Computed values

According to HSE06, orthorhombic GaAl2As3 (C222, orthorhombic) has a calculated minimum direct band gap of 2.132 eV and a hole conductivity effective mass (directional harmonic mean) of 0.218 m₀.
At the PBEsol level, Zn4InGaO7 (P63/mmc) (-3.6% biaxial strain in the (11-20) plane, other dimensions held) shows a calculated minimum direct band gap of 1.131 eV.
At the r²SCANh+SOC level, triclinic Al2IClBr4 (P1, triclinic) shows a calculated minimum direct band gap of 4.297 eV.
At the rev-vdW-DF2 level, Li3SbSe3S (Cm) shows a calculated minimum direct band gap of 1.273 eV.
According to HSE06, rhombohedral Pb4SnSe2Te3 (R3m, rhombohedral) has a calculated minimum direct band gap of 0.726 eV and a hole conductivity effective mass (directional harmonic mean) of 0.150 m₀.
At the HSE06+D3 level, calomel (HgCl) shows a calculated minimum direct band gap of 4.135 eV.
According to HSE06, orthorhombic AlB4N5 (Imm2, orthorhombic) has a calculated minimum direct band gap of 4.734 eV.
According to HSE06+D3(BJ), rhombohedral ordered GaTe0.5S0.5 (R3m, rhombohedral) (at 1 GPa) has a calculated minimum direct band gap of 1.165 eV.
Experiment gives unstrained TiO2 (anatase, I41/amd) a smallest direct gap of 3.5 eV. According to HISS, TiO2-II (+2.4% uniaxial strain along [010], other dimensions held) has a calculated minimum direct band gap of 4.924 eV.
According to HSE06, SrPbN2 (I-42d) has a calculated minimum direct band gap of 1.219 eV and a hole conductivity effective mass (directional harmonic mean) of 0.814 m₀.
At the DD-RSH-CAM level, monoclinic POFCl2 (P2_1/c, monoclinic) (at 8 GPa) shows a calculated minimum direct band gap of 9.505 eV.
According to HSE06, trigonal Ba2CaTe3 (P-3m1, trigonal) has a calculated minimum direct band gap of 2.881 eV and a hole conductivity effective mass (directional harmonic mean) of 0.405 m₀.
Experiment gives BP (F-43m) a smallest direct gap of 4.25 eV (film, photo- and electroreflectance). According to r2SCAN, zinc-blende BP (F-43m, cubic) (-0.8% uniaxial strain along [001]) has a calculated minimum direct band gap of 3.507 eV.
According to HSE06, hexagonal Mg2LaHgP3 (P6_3/mmc, hexagonal) (-1.2% uniaxial strain along [11-20]) has a calculated minimum direct band gap of 0.577 eV, an E_strain of 1.649 meV atom⁻¹ and a uniaxial normal stress (compression negative) of -1.903 GPa.
At the DD-r²SCANH level, monoclinic In2AlGaP3As (Cm, monoclinic) shows a calculated minimum direct band gap of 1.928 eV.
According to r2SCAN, MgSnSe2 (P-3m1) has a calculated minimum direct band gap of 0.757 eV.
At the HSE06 level, rhombohedral KAgF6 (R-3m, rhombohedral) (at 4.5 GPa) shows a calculated minimum direct band gap of 3.346 eV.
At the mBJ level, tetragonal HfZrN2O (I4mm, tetragonal) (+1.5% uniaxial strain along [110], other dimensions held) shows a calculated minimum direct band gap of 2.845 eV.
According to HISS, monoclinic ordered Sn0.25Si0.75 (C2/m, monoclinic) has a calculated minimum direct band gap of 1.097 eV.
At the HISS+SOC level, trigonal HfTi2SiC4 (P3m1, trigonal) shows a calculated minimum direct band gap of 1.812 eV.
According to DD-r²SCANH, H2HgNCl (Pmma) (-1% uniaxial strain along [010]) has a calculated minimum direct band gap of 5.084 eV.
At the PBE0@PBE level, KLiSe (P4/nmm) shows a calculated minimum direct band gap of 4.338 eV.
At the DD-r²SCANH level, cubic CS2 (Pa-3, cubic) shows a calculated minimum direct band gap of 6.259 eV.
According to B3PW91, orthorhombic KAuS (Pnma, orthorhombic) has a calculated minimum direct band gap of 3.533 eV.